V2O5 (P-1), -2% uniaxial strain along [100] by vdW-DF3-opt1 => calculated minimum direct band gap 1.820 eV [experiment: unstrained V2O5 (Pmmn): smallest direct gap = 2.3 eV (powder, diffuse reflectance)]
In₅GaP₆ (C222) by HSE06 => calculated minimum direct band gap 1.545 eV
hexagonal CdSe, -0.8% biaxial strain in the (11-20) plane by HSE06 => calculated minimum direct band gap 1.565 eV [experiment: unstrained CdSe (hexagonal, P63mc): band gap = 1.74 eV]
Mg₂SSe (P-4m2), +1.2% uniaxial strain along [001] by HSE06 => calculated minimum direct band gap 3.828 eV
CdPbF₆ (R-3), +3% biaxial strain in the (0001) plane, other dimensions held by HSE06 (remark: doubtful: it relaxed to a cell whose proportions differ from the given one's by over 8%) => calculated minimum direct band gap 4.091 eV, strain-induced change in total energy 1.664 meV per atom, average in-plane stress (σxx + σyy)/2 (tensile > 0) 0.489 GPa
Li2Ca2PAs (P-6m2) by PBEsol => calculated minimum direct band gap 1.356 eV
KSrSb (F-43m) by HSE06 => calculated minimum direct band gap 2.149 eV
Rb2AuCuSe2 (C2/m) by TASK => calculated minimum direct band gap 2.371 eV
BaCaTe₂ (R3m), on the lattice of BaSrTe2 by B3LYP => calculated minimum direct band gap 3.240 eV
NaGaO₂ (R-3m), +2% biaxial strain in the (0001) plane by r²SCAN+rVV10 => calculated minimum direct band gap 3.954 eV
CdZn₃W₄O₁₆ (P2), +2% biaxial strain in the (100) plane, other dimensions held by optB88-vdW => calculated minimum direct band gap 2.982 eV
stannite Cu₂HgSnS₄, -1.6% uniaxial strain along [100] by HSE06 => calculated minimum direct band gap 0.838 eV, strain-induced change in total energy 0.790 meV per atom, uniaxial normal stress (compression negative) -0.708 GPa [experiment: unstrained Cu2HgSnS4 (I-42m): band gap = 0.83 eV (powder, UV/Vis/NIR diffuse reflectance)]
SnPb₅S₂Te₄ (Cm) by HSE06 => calculated minimum direct band gap 0.993 eV, orientationally averaged effective hole mass (harmonic average) 0.161 m_e
Rb₂CsKAg₄S₄ (C2/m), -1% biaxial strain in the (100) plane by GW (G₀W₀@r²SCAN) => calculated minimum direct band gap 1.255 eV
RbHS (Cmcm) by HSE06 => calculated minimum direct band gap 4.154 eV
Pb₄Se₃Te (Pmmm) by LDA (remark: doubtful: the gap is so narrow that the bands may be crossed or inverted) => calculated minimum direct band gap 0.091 eV